{"compound": "orthorhombic scandium monogermanide (ScGe)", "space_group": "Cmcm", "method": "DFT-r2SCAN", "atomic volume [Å^3/atom]": 19.1}
{"compound": "tetragonal K2Cs2OCl2", "space_group": "I4/mmm", "method": "SevenNet-l3i5 (machine-learned potential)", "atomic volume [Å^3/atom]": 34.6}
{"compound": "Ti2AlCu", "space_group": "P4/mmm", "system": "on the lattice of Ti2AlAg", "method": "DFT-r2SCAN", "net magnetization [Bohr magnetons per atom]": 0.48}
{"compound": "tetragonal PbLiAs", "space_group": "P4/nmm", "method": "PET-OMAD-S+D3(BJ) (machine-learned potential)", "remark": "without LO-TO splitting", "maximum zone-center phonon frequency (no LO-TO splitting) [1/cm]": 345}
{"compound": "rhombohedral TiLa2SrO6", "space_group": "R-3", "method": "SevenNet-l3i5 (machine-learned potential)", "c44 [GPa]": 34.67, "νH": 0.278, "polycrystalline longitudinal sound velocity [km s⁻¹]": 5.109, "polycrystalline shear wave velocity [km s⁻¹]": 2.833, "ΘD (elastic) [K]": 380.1}
{"compound": "tetragonal Al3PAs2", "space_group": "I-4m2", "method": "WC", "remark": "doubtful", "conduction-band effective mass [m₀]": 0.32}
{"compound": "monoclinic AlTa2C", "space_group": "Cm", "method": "HSE03", "density of states within about 0.4 eV of the Fermi energy [states/eV per atom]": 0.267}
{"compound": "orthorhombic GaLaTeSe", "space_group": "Pmc21", "method": "DFT-HSE06", "calculated density [g/cm^3]": 6.440, "mean NN distance [angstrom]": 2.773, "a [angstrom]": 4.302, "b [angstrom]": 6.088, "c-axis length [angstrom]": 8.175, "nearest-neighbor distance averaged over Se atoms [angstrom]": 2.523}
{"compound": "tetragonal tin carbide (SnC)", "space_group": "P42/mnm", "system": "+1% strain along the [001] axis, no transverse cell relaxation", "method": "MACE-MPA-0 (machine-learned potential)", "strain energy Es [meV/atom]": 1.112, "uniaxial stress σ (positive in tension) [GPa]": 2.020}
{"compound": "tetragonal Pd4NiCoFe2P4", "space_group": "I-42m", "system": "+4.5% shear, axes [100] and [001]", "method": "MACE-MPA-0 (machine-learned potential)", "remark": "without LO-TO splitting", "maximum zone-center phonon frequency (no LO-TO splitting) [1/cm]": 393}
{"compound": "rhombohedral strontium titanate (SrTiO3)", "space_group": "R-3", "method": "DFT-r2SCAN", "atomic volume [Å^3/atom]": 13.2, "experiment": "SrTiO3 (Pm-3m): volume = 11.85 Å³/atom (diffraction)"}
{"compound": "tetragonal Al2ZnZr", "space_group": "P4/mmm", "method": "DFT-HSE06", "remark": "without LO-TO splitting", "maximum zone-center phonon frequency (no LO-TO splitting) [1/cm]": 327}
{"compound": "monoclinic Al7Pt", "space_group": "C2/m", "method": "DFT-PBEsol", "ΘD (elastic) [K]": 396.9}
{"compound": "hexagonal HfSc2O", "space_group": "P63/mmc", "method": "DFT-HSE06", "lowest zone-centre optic mode frequency (negative when imaginary) [1/cm]": 45.37}
{"compound": "orthorhombic ordered GaP0.8Sb0.2", "space_group": "Imm2", "system": "ε_biax = +0.5% in the (100) plane", "method": "DFT-HSE06", "calculated energy gap [eV]": 1.33}
{"compound": "tetragonal NiRhMg4", "space_group": "I422", "method": "DFT-HSE06", "atomic volume [Å^3/atom]": 17.7}
{"compound": "Zr4Sc2C3", "space_group": "C2/m", "method": "DFT-r2SCAN", "formation energy [eV/atom]": -0.72}
{"compound": "hexagonal titanium monoselenide (TiSe)", "space_group": "P63/mmc", "system": "+0.5% uniaxial strain parallel to [0001]", "method": "DFT-PBEsol", "atomic volume [Å^3/atom]": 16.5, "experiment": "unstrained TiSe (P63/mmc): volume = 17.06 Å³/atom (diffraction)"}
{"compound": "monoclinic ordered Hg0.75Zn0.25Se0.25S0.5Te0.25", "space_group": "Cm", "method": "TPSSh", "remark": "doubtful: it includes the strain energy of another functional's geometry", "mixing energy relative to Hg3ZnS3Te and Hg3ZnSe3Te in the R3m structure [meV/atom]": 2.266}
{"compound": "rhombohedral NiPdO2", "space_group": "R-3m", "method": "DFT-r2SCAN", "a [angstrom]": 2.858, "c-axis length [angstrom]": 17.91, "calculated density [g/cm^3]": 7.748, "mean NN distance [angstrom]": 1.941, "shortest Ni–neighbor distance in the first coordination shell [angstrom]": 1.921, "longest Ni–X distance (X = first-shell neighbor) [angstrom]": 1.921}
{"compound": "monoclinic Ag2LiPd3O6", "space_group": "P2/m", "method": "SevenNet-0 (machine-learned potential)", "GH [GPa]": 23.91, "Hill-averaged Young's modulus [GPa]": 66.58, "νH": 0.392, "polycrystalline longitudinal sound velocity [km s⁻¹]": 4.507, "polycrystalline shear wave velocity [km s⁻¹]": 1.899, "ΘD (elastic) [K]": 269.7}
{"compound": "monoclinic MgSiSb2", "space_group": "Cm", "method": "DFT-r2SCAN", "density of states within about 0.2 eV of the Fermi energy [states/eV per atom]": 0.069}
{"compound": "monoclinic ScCrCu2O4", "space_group": "C2/m", "method": "DFT-PBEsol", "remark": "doubtful", "directionally averaged hole effective mass (harmonic mean) [m₀]": 5.809}
{"compound": "orthorhombic GaInSrSe4", "space_group": "I222", "method": "rMS-RPBEl", "directionally averaged hole effective mass (harmonic mean) [m₀]": 0.821}
{"compound": "Ba2CaPbSe4", "space_group": "P2/m", "method": "DFT-PBEsol", "formation energy [eV/atom]": -1.66}
{"compound": "γ′-Ni3Al", "space_group": "Pm-3m", "method": "PBEsol+DMFT", "largest paramagnetic-state d-shell local moment at long times [Bohr magnetons]": 0.152, "highest instantaneous on-site magnetic moment of the d electrons [Bohr magnetons]": 0.999, "quasi-particle mass in units of the bare band mass": 1.650}
{"compound": "rhombohedral ZnYAsS", "space_group": "R-3m", "method": "r2SCAN+D3(BJ)", "lowest zone-centre optic mode frequency (negative when imaginary) [1/cm]": 58.91}
{"compound": "rhombohedral FeVF6", "space_group": "R-3", "method": "AM05", "net magnetization [Bohr magnetons per atom]": 0.38}
{"compound": "Hf2Mo2C3N", "space_group": "Pmmm", "method": "PET-OMat-S (machine-learned potential)", "formation energy [eV/atom]": -0.59}
{"compound": "half-Heusler ZrCoSb", "space_group": "F-43m", "method": "DFT-PBEsol", "atomic volume [Å^3/atom]": 18.2}
{"compound": "tetragonal Mo3V5", "space_group": "P4/mmm", "method": "HSEsol+SOC", "calculated energy gap [eV]": 0.00}
{"compound": "Li3NbO4", "space_group": "Imm2", "method": "DFT-PBEsol", "formation energy [eV/atom]": -2.23}